| Crystal | Symmetry | Case | experimental value | Method | Result |
|---|---|---|---|---|---|
| Rb3Mg2F7 | I4/mmm | - | - | PBE0 | computed E_g (direct) 9.60 eV; density 3.96 g/cm³; formation energy with respect to competing phases 1 meV atom⁻¹ |
| YTiGe | P4/nmm | - | - | PBE | shear modulus 51 GPa; elastic modulus 127 GPa |
| MnCuAs | Pnma | - | - | r²SCAN | enthalpy of formation -0.25 eV per atom |
| NiAlF5 | Immm | - | - | r2SCAN+U | atomic volume 11.3 Å³/atom |
| SrPd3H | P4mm | - | - | r²SCAN | net magnetization 0.00 μ_B/atom |
| FeRhSb | F-43m | - | - | PBE | net magnetization 1.20 μ_B/atom |
| ST12 silicon | - | - | - | LAK | enthalpy of formation 0.28 eV per atom |
| 3R-tungsten disulfide | R3m | - | - | r2SCAN+D4 | net magnetization 0.00 μ_B/atom |
| Sc3Ni2Si | Fd-3m | - | - | r²SCAN | largest atomic magnetic moment 0.07 μB; saturation magnetization 0.06 T; absolute DOS spin polarization at E_F 6 %; energy gain of the FM state over the most stable alternative spin configuration 8 meV per magnetic atom |
| BaBC3N3 | R-3c | - | - | r²SCAN | net magnetization 0.00 μ_B/atom |
| TlLaMnO4 | P4/nmm | double counting: following, kelvin: 600 | - | PBEsol+DMFT at 600 K, paramagnetic | band gap of the paramagnetic state from DMFT 0.9 eV; largest long-lived local moment of the paramagnet along a single axis from dynamical mean-field theory 2.9 μB; largest instantaneous local magnetic moment along one axis from DMFT 3.14 μB |
| Fr2TeAt6 | P-3m1 | - | - | HSE06 | computed E_g (direct) 1.34 eV |
| NiMnS2 | R3m | - | - | r²SCAN | largest atomic magnetic moment 3.94 μB; saturation magnetization 0.48 T; absolute DOS spin polarization at E_F 70 %; energy gain of the FM state over the most stable alternative spin configuration 15 meV per magnetic atom |
| LaOBr (lanthanum oxybromide) | P4/nmm | - | optical gap = 5.35 eV (powder, diffuse reflectance edge) | vdW-DF3-opt2 | computed bandgap 3.59 eV |
| As2TeSe2 | C2/m | - | - | rev-vdW-DF2 | enthalpy of formation -0.09 eV per atom |
| K3MgCo2F9 | P4/mmm | - | - | r2SCAN+U | computed bandgap 3.92 eV |